First-principles data

K3AgNi2F9 (C2/m, #12) by HSE06 → calculated band-gap energy 2.01 eV
Sr2PrSbO6 (P2_1/c, #14) by HSE06 (remark: 4f levels left out) → calculated band-gap energy 5.48 eV
Ca2MgPuO6 (P2_1/c, #14) by HSE06 → calculated band-gap energy 2.52 eV
CaHfAs2 (R-3m, #166) by HSE06 → calculated band-gap energy 0.00 eV
Ba2InO3Br (P4/nmm, #129) by HSE06 → calculated band-gap energy 3.27 eV
Cr3MoSe8 (Pm, #6) by HSE06 → calculated band-gap energy 0.00 eV
HfZr2Co4As4 (Pm, #6) by HSE06 → calculated band-gap energy 0.00 eV
LiSrGdSe3 (C2/m, #12) by r2SCAN+rVV10 → calculated band-gap energy 1.66 eV
perovskite HoCrO3 by HSE06 (remark: 4f levels left out) → calculated band-gap energy 4.43 eV [lab value: band gap = 3.26 eV (orthorhombic GdFeO3-type perovskite, powder, 300 K, UV-Vis-NIR absorption)]
Ti2OF5 (P3_221, #154) by HSE06 → calculated band-gap energy 1.33 eV
C6ON4 (P21/c) by HSE06 → calculated band-gap energy 5.80 eV
Ba2In3PaTe6 (C2/m) by r2SCAN+rVV10 → calculated band-gap energy 0.70 eV
Rb2WBr4F2 (C2/m, #12) by HSE06 → calculated band-gap energy 1.68 eV
FeSnOS (P4/nmm, #129) by r2SCAN → calculated band-gap energy 0.00 eV
BeCr2PaO6 (P1) by HSE06 → calculated band-gap energy 2.80 eV
NaH3 (C2/m, #12) by HSE06 → calculated band-gap energy 3.94 eV
YCuAl11 (C2/m, #12) by r2SCAN → calculated band-gap energy 0.00 eV
RuBr2F6 (P-1, #2) by r2SCAN+rVV10 → calculated band-gap energy 0.61 eV
α-FeMoO4 by HSE06 → calculated band-gap energy 1.93 eV
C4H16CaCl2N8O4 (P2_1/c, #14) by HSE06 → calculated band-gap energy 6.87 eV
Rb3Ag2SnCl9 (P-3m1) by HSE06 → calculated band-gap energy 0.56 eV
Ti6PdSn (Pm-3, #200) by r2SCAN → calculated band-gap energy 0.00 eV
Li2Ba2ThS5 (C2/m, #12) by HSE06 → calculated band-gap energy 2.67 eV
CsK2PaF8 (I-4m2) by HSE06 → calculated band-gap energy 6.69 eV